Q: What does PBEsol give for monoclinic BaNi2GeAs (space group #8)?
A: The average DOS within approximately ±0.4 eV of the Fermi level is 0.603 states/eV per atom and the energy relative to the C2/m ordering with 44% unlike pairs is -3.680 meV atom⁻¹.

Task: estimate the HSE06@PBE result for rhombohedral lithium tantalum niobium oxide (Li2TaNbO6) (space group #148) (-2.4% uniaxial strain along [0001]).
Answer: theoretical Eg (direct) 4.864 eV

Q: What does PBE give for hexagonal copper manganese vanadium antimonide (Cu3MnVSb4) (space group #194)?
A: The highest spin magnetic moment among all atomic sites is 1.860 Bohr magnetons.

Task: estimate the PET-MAD-S 1.6+D3(BJ) (machine-learned potential) result for rhombohedral zinc thallium gallium oxide (ZnTlGaO4) (space group #160) (+1.5% biaxial strain in the (10-10) plane).
Answer: strain energy 3.561 meV atom⁻¹ and average of the two in-plane principal stresses (tension taken as positive) 3.117 GPa

Task: estimate the r²SCAN+rVV10 result for orthorhombic barium bismuth niobium oxide (Ba2BiNbO6) (space group #25).
Answer: theoretical band gap 1.61 eV
Measurements on Ba2BiNbO6 (double perovskite, R-3) find a band gap of 2.8 eV (film, 300 K, UV-vis-NIR absorption).

Task: estimate the PET-OMAD-S (machine-learned potential) result for Ga2Al4NAs5 (space group P3m1).
Answer: formation energy -0.30 eV atom⁻¹

Q: What does MACE-MPA-0+D3(BJ) (machine-learned potential) give for orthorhombic Zr3GeO8 (space group #65)?
A: The shear modulus (VRH average) is 84.92 GPa, the VRH-averaged elastic modulus E is 221.7 GPa, the ν (Hill average) is 0.305, the longitudinal sound speed in the polycrystalline material is 7.505 km/s, the shear sound speed (polycrystalline) is 3.974 km/s and the Debye temperature from elastic constants is 574.4 K.

Task: estimate the r²SCAN result for ω-Ta.
Answer: average DOS within approximately ±0.2 eV of the Fermi level 0.979 states/eV per atom, Fermi-surface average of vF 4.916 10⁵ m/s, C11 307.0 GPa, C12 173.0 GPa, C13 78.63 GPa and C33 451.5 GPa

Q: What does rev-vdW-DF2 give for orthorhombic BN (space group #42) (-3% uniaxial strain along [001], other dimensions held) (remark: without LO-TO splitting)?
A: The highest optical phonon frequency at Γ is 1442 cm-1.
As measured, unstrained BN (hexagonal, AA' stacking, P63/mmc) has a highest zone-centre phonon of 1367 cm⁻¹ (infrared spectroscopy).

Task: estimate the MACE-MPA-0 (machine-learned potential) result for hexagonal cobalt telluride (CoTe) (space group #194) (+1.5% biaxial strain in the (0001) plane).
Answer: strain energy 5.235 meV atom⁻¹ and average of the two in-plane principal stresses (tension taken as positive) 3.086 GPa

Task: estimate the PBE result for orthorhombic Ti2SiGe (space group #47) (remark: without LO-TO splitting).
Answer: highest optical phonon frequency at Γ 356 cm-1

Task: estimate the PBEsol result for BaHgTe2 (space group R-3m) (remark: doubtful: the gap is so narrow that the bands may be crossed or inverted).
Answer: theoretical Eg (direct) 0.139 eV

Q: What does PBEsol give for FeMnCdPb (space group P4mm)?
A: The net magnetic moment μ is 1.50 μB/atom.

Task: estimate the LDA result for trigonal In2PSb (space group #156) (+0.5% biaxial strain in the (0001) plane).
Answer: lattice parameter a 4.351 Å, length of lattice vector c 7.141 Å, density 5.422 g/cc, average distance from each atom to its closest neighbor 2.605 Å, minimum first-shell coordination distance d_min of Sb 2.735 Å and maximum first-shell bond length around antimony 2.799 Å

Task: estimate the MACE-MPA-0 (machine-learned potential) result for rhombohedral lead zinc sulfide (Pb3ZnS4) (space group #166).
Answer: C11 32.40 GPa, C12 85.70 GPa, C13 46.74 GPa, C33 89.23 GPa and C44 18.12 GPa

Task: estimate the PBE+U result for tetragonal potassium sodium manganese fluoride (KNaMnF4) (space group #123).
Answer: lattice parameter a 4.211 Å and length of lattice vector c 12.83 Å

Task: estimate the PET-MAD-S 1.6 (machine-learned potential) result for HgTiO3 (space group R-3c) (-1% uniaxial strain along [1-100]).
Answer: mean atomic volume 11.4 Å³ per atom

Task: estimate the MACE-MPA-0 (machine-learned potential) result for tetragonal intermetallic MnNi6Pt (space group #123) (remark: without LO-TO splitting).
Answer: highest optical phonon frequency at Γ 240 cm-1

Q: What does LDA give for alpha-NiS (space group P63/mmc)?
A: The mean atomic volume is 12.3 Å³ per atom.
Measurements on NiS (P63/mmc) find a volume of 13.60 Å³/atom (diffraction).

Q: What does PET-OMAD-S (machine-learned potential) give for Cs2CuAlBr6 (space group Fm-3m)?
A: The formation energy is -1.31 eV atom⁻¹.

Task: estimate the PBEsol result for rhombohedral bismuth indium oxide (BiIn3O6) (space group #146) (-2% biaxial strain in the (11-20) plane).
Answer: mean atomic volume 13.3 Å³ per atom

Task: estimate the LDA result for rhombohedral intermetallic Mg2ZnCu3 (space group #166).
Answer: formation energy -0.19 eV atom⁻¹

Task: estimate the HSE06 result for monoclinic GeSi2O6 (space group #5) (-1% biaxial strain in the (001) plane).
Answer: theoretical band gap 6.84 eV

Task: estimate the PBE result for a 2D sheet of lithium gallium chloride (LiGaCl4) (remark: without LO-TO splitting).
Answer: highest optical phonon frequency at Γ 369 cm-1